epsilon-tellurium tetraiodide ((001) biaxial strain, ε = -2.4%) was studied in DFT (LDA), where its CBM effective mass equals 1.26 m₀.
Rb2SeCl4Br2 (I4/mmm, No. 139) was studied in DFT-r2SCAN, where its calculated minimum vertical band gap equals 2.620 eV.
Within DFT (LDA), SrHfPb2O6 (F-43m, No. 216) (remark: doubtful) is found to have a direction-averaged hole mass m_h (harmonic mean) of 1.417 m₀.
ordered Cu4Sn0.5Ge0.5 (P422, No. 89) was studied in DFT-HSE06, where its electronic DOS in a window of about ±0.2 eV centered on the Fermi energy equals 0.169 states/eV per atom.
Within DFT (LDA), MoCo3Si2 (P4/mmm, No. 123) (at the lattice parameters of MoRu3Si2) is found to have a magnetic moment of 0.24 Bohr magnetons per atom.
Within DFT-HSE06, brownmillerite barium indate (uniaxial strain ε = -2% along [010]) is found to have a calculated minimum vertical band gap of 2.156 eV. When Ba2In2O5 (Ima2) is measured, the optical gap is 2.94 eV (at an unstated temperature, by diffuse reflectance spectroscopy, on a polycrystal).
CrRh2Pb (I4/mmm, No. 139) ((001) biaxial strain, ε = -1%) was studied in DFT-r2SCAN, where its length of lattice vector a equals 4.125 Å, its unit-cell edge length c equals 7.430 Å, its ρ equals 12.21 g/cm³, its mean nearest-neighbour (NN) spacing equals 2.776 Å, its distance from chromium to the closest atom in its first coordination shell equals 2.776 Å and its largest Cr–ligand distance in the first coordination shell equals 2.917 Å.
ZnInPTe (R3m, No. 160) was studied in DFT-HSE06, where its CBM effective mass equals 0.10 m₀.
Within SOGGA11, Ru2Co11NiZn2 (I4/mmm) (-1% biaxial strain in the (001) plane) is found to have an electronic DOS in a window of about ±0.4 eV centered on the Fermi energy of 1.643 states/eV per atom, a spin polarization near the Fermi level of -21.11 % and a maximum atom-resolved spin moment of 1.245 μB.
NaClF (I4/mmm, No. 139) ((110) biaxial strain, ε = -1.6%) was studied in DFT-r2SCAN, where its direction-averaged hole mass m_h (harmonic mean) equals 1.683 m₀, its E_strained − E_unstrained equals 1.796 meV atom⁻¹ and its mean biaxial stress (tension positive) equals -1.025 GPa.
Within HSE03, NiPd2Fe (P4/mmm, No. 123) is found to have a magnetic moment of 1.31 Bohr magnetons per atom.
VCrIr6 (P4/mmm, No. 123) was studied in SevenNet-l3i5 (machine-learned potential), where its lowest ω_opt(Γ) (< 0 if imaginary) equals 63.54 cm⁻¹.
Na2CdGeS4 (Pmn2_1, No. 31) was studied in PBEsol+D3(BJ), where its calculated electronic band gap equals 1.68 eV.
Within PBEsol+SOC, URu2Si2 (I4/mmm) (remark: not the ground state) is found to have an electronic DOS in a window of about ±0.4 eV centered on the Fermi energy of 1.283 states/eV per atom, a maximum atom-resolved spin moment of 0.734 μB and a maximum absolute local orbital moment of 1.551 μB. As measured, it has an ordered moment of 0.03 μB (CeCu2Si2 type, for U).
La3NbO7 (Cmcm, No. 63) (uniaxial strain ε = +2.4% along [010]) was studied in MACE-MPA-0 (machine-learned potential), where its E_strained − E_unstrained equals 3.415 meV atom⁻¹ and its uniaxial normal stress (compression negative) equals 2.965 GPa.
MnCo2InN (P4/mmm) (+0.8% uniaxial strain along [001]) was studied in DFT-r2SCAN (remark: doubtful), where its volume equals 11.9 Å^3/atom.
Within HSE06+D3, C2N2S (Cmce, No. 64) is found to have a ρ of 1.382 g/cm³, a mean nearest-neighbour (NN) spacing of 1.262 Å, a length of lattice vector a of 8.848 Å, a lattice parameter b of 7.046 Å and a mean distance between the sulfur site and the 2 closest atoms of 1.689 Å.
W4Nb5 (P-3m1) was studied in DFT-HSE06, where its calculated electronic band gap equals 0.00 eV.
Within DFT-HSE06, uranium disilicide (P6/mmm, No. 191) (remark: doubtful: it relaxed to a cell whose proportions differ from the given one's by over 8%) is found to have a ΔH_f of -0.23 eV per atom. Experiment gives USi2 (I41/amd) a formation enthalpy of -131 kJ/mol (direct-reaction calorimetry).
CdMg5SSe5 (P3m1, No. 156) was studied in DFT-r2SCAN (remark: without LO-TO splitting), where its highest Γ-point phonon frequency equals 371 cm⁻¹.
Au3PO4 (P-43m) was studied in DFT-PBEsol, where its volume equals 14.4 Å^3/atom.
Au5Ag4Sn (P3m1, No. 156) was studied in DFT-r2SCAN, where its ρ equals 12.56 g/cm³, its mean nearest-neighbour (NN) spacing equals 2.746 Å, its length of lattice vector a equals 4.542 Å, its unit-cell edge length c equals 11.36 Å and its mean distance between the tin site and the 11 closest atoms equals 2.954 Å.
Within DFT-PBEsol, VGeO4 (I-4, No. 82) is found to have an electronic DOS in a window of about ±0.2 eV centered on the Fermi energy of 0.441 states/eV per atom, a spin polarization near the Fermi level of 99.97 %, a Hill shear modulus of 10.57 GPa, an E_VRH of 26.21 GPa, an elastic modulus C11 of 36.24 GPa and an elastic modulus C12 of -5.50 GPa.
Within DFT (LDA), TaNb3Co4P4 (Pm) (at 9 GPa) is found to have a calculated electronic band gap of 0.00 eV.
rhombohedral boron nitride (strained +1.5% in shear between [1-100] and [11-20]) was studied in DFT-HSE06, where its calculated electronic band gap equals 5.33 eV. As measured, unstrained BN (3-layer polytype, R3m) has an optical gap of 5.95 eV (8 K, micro-photoluminescence).
Within DFT-r2SCAN, Hg2Zn5S5Se2 (R3m) (+0.8% biaxial strain in the (0001) plane) is found to have a calculated minimum vertical band gap of 1.083 eV.
Within GLLB-SC, SrO2 (C2/c) (+1.5% shear strain between [010] and [001]) is found to have a calculated minimum vertical band gap of 6.052 eV.
RuFe3Cd4 (P4/mmm, No. 123) was studied in DFT-r2SCAN, where its electronic DOS in a window of about ±0.2 eV centered on the Fermi energy equals 0.540 states/eV per atom, its spin polarization near the Fermi level equals -44.27 % and its maximum atom-resolved spin moment equals 2.897 μB.
Mg2Ti2Ir2InAl (P-4m2) (-1% biaxial strain in the (001) plane) was studied in MVS, where its strong-absorption onset (α = 10 μm⁻¹) equals 1.604 eV, its optical reflectance for 589 nm light equals 56.87 %, its refractive index at 589 nm equals 5.778, its optical extinction coefficient at a wavelength of 589 nm equals 2.765, its refractive index at 193 nm equals 1.544 and its optical extinction coefficient at a wavelength of 193 nm equals 2.378.
Within DFT (LDA), Ag3SO4F (P-43m, No. 215) ((001) biaxial strain, ε = -2.4%) is found to have a volume of 12.8 Å^3/atom.
Ti3MoAl2 (P4/mmm) (at 2 GPa) was studied in DFT-PBEsol, where its electronic DOS in a window of about ±0.2 eV centered on the Fermi energy equals 0.650 states/eV per atom.
Within DFT-PBEsol, MnRhCoGe (F-43m) (-1% uniaxial strain along [111]) is found to have an orbital magnetic moment of the most magnetic element of 0.021 μB, an E_strained − E_unstrained of 1.189 meV atom⁻¹ and a uniaxial normal stress (compression negative) of -3.002 GPa.